How well do first-principles methods describe GdBi2O4Cl (P4/mmm)?

Lattice constant c
- calculated, DFT (PBEsol): 8.867 Å
- lab: 8.922 Å (powder, diffraction)